DFT results

We ran PET-OMAD-S (machine-learned potential) on CuAu-ordered Ga2PAs (space group P-4m2) and found that its shear modulus (Hill average) is 40.70 GPa, its Young's modulus (Hill average) is 102.7 GPa, its elastic constant C11 is 134.9 GPa, its elastic constant C12 is 27.62 GPa, its elastic constant C13 is 53.24 GPa and its elastic constant C33 is 106.4 GPa.

When BaPbHf2O6 (space group P4/mmm) is calculated with LDA+U, the theoretical smallest direct gap is 3.485 eV.

We ran GGA-PBE on MgZn3S4 (space group Pm-3m) and found that its volume is 17.0 Å³ per atom.

We ran PBE+D3(BJ) on Al4Te2SeS (space group P3m1) (+1.5% biaxial strain in the (0001) plane) (remark: without LO-TO splitting) and found that its highest zone-center phonon frequency is 446 cm⁻¹.

When WSTe (space group P63mc) (P3m1 order with 40% unlike pairs) is calculated with PBE+D3(BJ), the density is 9.317 g/cm³ and the mean distance to the nearest neighbour is 2.523 Å.

When MoGe (space group P213) is calculated with PET-OMat-S (machine-learned potential), the volume is 15.6 Å³ per atom.

We ran PET-MAD-S 1.6 (machine-learned potential) on Sc5InN6 (space group C2/m) and found that its formation energy is -1.84 eV per atom.

We ran GGA-PBE on HfTiSi2 (space group Cmmm) and found that its volume is 16.2 Å³ per atom.

We ran PBE+D3 on LiAgO (space group I4/mmm) and found that its formation energy is -1.08 eV per atom.

When Zn2SSe (space group P3m1) (+1% uniaxial strain along [11-20]) is calculated with Stillinger-Weber (force field), the energy relative to the unstrained cell is 0.560 meV/atom and the uniaxial stress, positive in tension is 0.783 GPa.

We ran optB86b-vdW on Sc4C2Ge (space group R3m) (remark: doubtful: it includes the strain energy of another functional's geometry) and found that its formation energy is -0.29 eV per atom.

We ran PBE+U on Y2FeO4 (space group Pbca) and found that its lattice constant a is 5.559 Å, its lattice constant b is 5.827 Å and its lattice constant c is 11.46 Å.

When BaMo2As2 (space group I4/mmm) is calculated with RPBE, the volume is 23.1 Å³ per atom.

We ran GGA-PBEsol on a two-dimensional (2D) nanosheet of tin(II) oxide and found that its lattice constant a is 3.329 Å, its lattice constant b is 3.848 Å, its mean distance to the nearest neighbour is 2.122 Å and its height between the outermost atoms is 2.656 Å.

We ran rVV10 on Li3AlGa2S3Se3 (space group Cm) (remark: doubtful) and found that its hole mass (harmonic mean over directions) is 0.353 m_e.

When MgZnO2 (space group R-3m) is calculated with r²SCAN+D4 (remark: doubtful: it includes the strain energy of another functional's geometry), the energy relative to the Cm structure is -18.07 meV/atom.

We ran GGA-PBE on NiAgAl3 (space group P3m1) (+3.6% biaxial strain in the (0001) plane) and found that its strain normal to the (0001) plane is -1.337 %.

We ran GGA-PBEsol on Sn3Ge4Si3 (space group R3m) and found that its lowest optical phonon at the zone centre (negative if imaginary) is 34.92 cm⁻¹.

We ran DFT-LDA on tellurium-I and found that its bulk modulus is 41 GPa. Measurements on it find a bulk modulus of 23 GPa (298 K).

When PbSnTe2 (space group Pmma) (+0.5% biaxial strain in the (001) plane) is calculated with r2SCAN meta-GGA, the energy relative to the unstrained cell is 0.333 meV/atom and the mean in-plane stress, positive in tension is 0.331 GPa.

We ran GGA-PBE on hafnium zirconate (space group Pmmn) and found that its formation energy is -3.47 eV per atom.

We ran GGA-PBEsol on AlInN2 (space group P3m1) and found that its elastic constant C33 is 333.0 GPa, its elastic constant C44 is 62.37 GPa, its Poisson's ratio (Hill average) is 0.297, its Vickers hardness (empirical estimate) is 11.48 GPa, its longitudinal speed of sound in a polycrystal is 6.947 km/s and its transverse speed of sound in a polycrystal is 3.731 km/s.

We ran DFT-LDA on Pb2Sn2Se3S (space group I4/mmm) and found that its formation energy is -0.47 eV per atom.

We ran MACE-MPA-0 (machine-learned potential) on RuNiSi2 (space group Pmn21) and found that its volume is 13.1 Å³ per atom.

We ran PET-MAD-S 1.6+D3(BJ) (machine-learned potential) on TiO2-II (space group Pbcn) and found that its volume is 10.1 Å³ per atom. As measured, TiO2 (P42/mnm) has a volume of 10.41 Å³/atom (diffraction).

We ran HSE06@PBE on Al3As2Sb (space group Imm2) (-1% uniaxial strain along [010]) and found that its theoretical band gap is 1.68 eV.

We ran PET-OMat-S (machine-learned potential) on rhodium aluminide (space group P3m1) and found that its shear modulus (Hill average) is 58.58 GPa, its Young's modulus (Hill average) is 154.1 GPa, its elastic constant C11 is 230.8 GPa, its elastic constant C12 is 78.83 GPa, its elastic constant C13 is 80.55 GPa and its elastic constant C33 is 324.1 GPa.

We ran SCAN on indium metal (space group Pm-3m) and found that its volume is 27.8 Å³ per atom. In the lab, In (I4/mmm) shows a volume of 26.02 Å³/atom (diffraction).

We ran PET-OMat-S (machine-learned potential) on MnFe4Pt2Co3 (space group Pm) and found that its formation energy is -0.10 eV per atom.

We ran GGA-PBE on ScGaAl2N4 (space group P3m1) and found that its lattice constant a is 3.243 Å, its lattice constant c is 10.45 Å, its density is 3.922 g/cm³ and its mean distance to the nearest neighbour is 1.943 Å.

We ran SevenNet-0 (machine-learned potential) on CuGaSn2O6 (space group R3) (remark: without LO-TO splitting) and found that its highest zone-center phonon frequency is 604 cm⁻¹.

We ran GLLB-SC on InPS4 (space group I-4) (+1% uniaxial strain along [100]) (remark: doubtful) and found that its hole mass (harmonic mean over directions) is 1.027 m_e.